Task: estimate the SevenNet-l3i5 (machine-learned potential) result for AlGaCu$_{2}$O$_{4}$ (#164) (+2.4% (0001) biaxial strain).
Answer: average volume per atom 11.2 Å3/atom

Q: What does PBE give for VHfSi$_{4}$ (#38)?
A: The average volume per atom is 14.9 Å3/atom.

Q: What does PET-OMat-S (machine-learned potential) give for SbAlNP (#156)?
A: The formation energy is -0.01 eV/atom.

Task: estimate the MACE-MPA-0 (machine-learned potential) result for CsH2AsO4 (P21).
Answer: average volume per atom 17.1 Å3/atom
Measurements on CsH2AsO4 (Fdd2) find a volume of 15.72 Å³/atom (diffraction).

Task: estimate the PBEsol result for zinc indium selenide (#39) (-2.4% (001) biaxial strain).
Answer: a 7.842 Å, b 7.849 Å, length of lattice vector c 11.76 Å, calculated density 5.606 g/cc, nearest-neighbor distance averaged over all atoms 2.507 Å and minimum first-shell distance around Se 2.431 Å
Measurements on unstrained ZnIn2Se4 (I-4) find a density of 5.36 g/cm³ (direct experimental density, not x-ray).

Task: estimate the PBEsol result for W$_{5}$Ge$_{4}$Si$_{6}$ (#8) (+1% (001) biaxial strain).
Answer: distance from Ge to its farthest first-shell neighbor 2.769 Å and out-of-plane strain normal to (001) -0.386 %

Task: estimate the LDA+U result for perovskite rubidium trifluoromanganate.
Answer: largest local spin magnetic moment μ$_{spin}$ 4.617 μB

Task: estimate the PET-OMat-S (machine-learned potential) result for Co$_{4}$MoTi (#216).
Answer: average volume per atom 12.1 Å3/atom

Q: What does PBEsol give for MoTi$_{4}$N$_{5}$ (#166)?
A: The average volume per atom is 9.4 Å3/atom.

Task: estimate the r²SCAN result for B20 cobalt monogermanide (pressure: 15 GPa).
Answer: computed bandgap 0.00 eV
Measurements on CoGe (P213) at ambient pressure find a band gap of 0 eV (metallic, no gap).

Task: estimate the PBE0@PBE result for AlBAs$_{2}$ (#160) (uniaxial [0001] strain of -1.5%).
Answer: computed minimum direct band gap 2.073 eV

Q: What does r2SCAN+rVV10 give for WTaS$_{2}$Se$_{2}$ (#156) (-1.5% (0001) biaxial strain)?
A: The strain energy E$_{s}$ is 7.554 meV per atom and the average in-plane stress (tensile positive) is -4.053 GPa.

Task: estimate the PBEsol result for TaZrSi2 (R-3m).
Answer: lowest q = 0 optical phonon frequency ν$_{opt}$ (minus sign if imaginary) 144.3 cm⁻¹

Q: What does PBEsol give for CdZnS2 (P3m1)?
A: The a is 3.940 Å, the length of lattice vector c is 13.07 Å, the calculated density is 4.574 g/cc and the nearest-neighbor distance averaged over all atoms is 2.390 Å.

Task: estimate the PBE result for NiCoGeSi (#11).
Answer: DOS within ~0.2 eV of E$_{F}$ 0.398 states/eV per atom

Q: What does PBE give for Ni$_{2}$Pt$_{3}$Fe (#47) (+1.5% (001) biaxial strain, out-of-plane dimension fixed)?
A: The nearest-neighbor distance averaged over all atoms is 2.676 Å, the minimum first-shell distance around Ni is 2.673 Å and the distance from Ni to its farthest first-shell neighbor is 2.758 Å.

Q: What does PET-MAD-S 1.6 (machine-learned potential) give for B$_{3}$As$_{2}$Sb (#44) (Imm2 configuration)?
A: The average volume per atom is 15.1 Å3/atom.

Q: What does PBEsol give for ZnHgS$_{2}$ (#160) (remark: without LO-TO splitting)?
A: The highest-frequency Γ mode without LO–TO splitting is 324 cm⁻¹.

Q: What does optB86b-vdW give for PbHg3SeTe3 (P4/mmm) (at 3 GPa) (remark: doubtful)?
A: The DOS within ~0.2 eV of E$_{F}$ is 0.426 states/eV per atom.

Task: estimate the PBE result for ReMoS$_{2}$Se$_{2}$ (#187).
Answer: DOS within ~0.2 eV of E$_{F}$ 0.379 states/eV per atom

Q: What does r²SCAN give for CSiO$_{4}$ (#216)?
A: The computed minimum direct band gap is 6.293 eV.

Task: estimate the AM05 result for Cd$_{2}$SeTe (#156).
Answer: B$_{0}$ 46 GPa

Task: estimate the PBE result for MoWCo$_{2}$O$_{8}$ (#3) (uniaxial [100] strain of -1.2%).
Answer: magnetic moment per atom 0.50 μB/atom

Q: What does r²SCAN give for Pd$_{2}$SrAs$_{2}$ (#139) (+3% (001) biaxial strain, out-of-plane dimension fixed)?
A: The nearest-neighbor distance averaged over all atoms is 2.758 Å.

Q: What does PBE give for NiAs-type titanium monosulphide (+2.25% (0001) biaxial strain) (remark: without LO-TO splitting)?
A: The highest-frequency Γ mode without LO–TO splitting is 337 cm⁻¹.

Task: estimate the PBEsol result for Ge$_{3}$Si$_{5}$ (#156) (remark: without LO-TO splitting).
Answer: highest-frequency Γ mode without LO–TO splitting 482 cm⁻¹

Task: estimate the PBE result for fcc titanium.
Answer: average volume per atom 17.3 Å3/atom
When Ti (P63/mmc) is measured, the volume is 17.64 Å³/atom (diffraction).

Q: What does PBEsol give for a nanosheet of Sb$_{4}$Se$_{5}$S (-0.8% in-plane uniaxial strain perpendicular to the shortest lattice vector)?
A: The conduction-band effective mass is 0.25 m0.

Q: What does PBEsol give for Heusler LiPd2Ge (Fm-3m)?
A: The formation energy is -0.62 eV/atom.

Task: estimate the MS2 result for Fe2Co5Ni (P4/mmm) (+2% uniaxial strain along [001]).
Answer: DOS within ~0.2 eV of E$_{F}$ 0.793 states/eV per atom, degree of spin polarisation around E$_{F}$ -56.63 % and largest local spin magnetic moment μ$_{spin}$ 2.637 μB

Task: estimate the PBEsol result for a sheet of SnSeTe.
Answer: lowest q = 0 optical phonon frequency ν$_{opt}$ (minus sign if imaginary) 80.06 cm⁻¹

Task: estimate the PET-OMat-S (machine-learned potential) result for BiCuOTe (#129) (+2% (100) biaxial strain).
Answer: average volume per atom 20.5 Å3/atom